First-principles data

Formula; Symmetry; experimental value; Method; Volume [Å³/atom]
Nb2Al3Co3; P-4m2; -; DFT-PBEsol; 13
MgSiN2; R3m; -; DFT-r2SCAN; 11
BiGaO4; P3121; -; PET-OMAD-S (machine-learned potential); 15
zinc-blende GaN; F-43m; GaN (P63mc): volume 11.52 Å³/atom (diffraction); Tersoff (force field); 11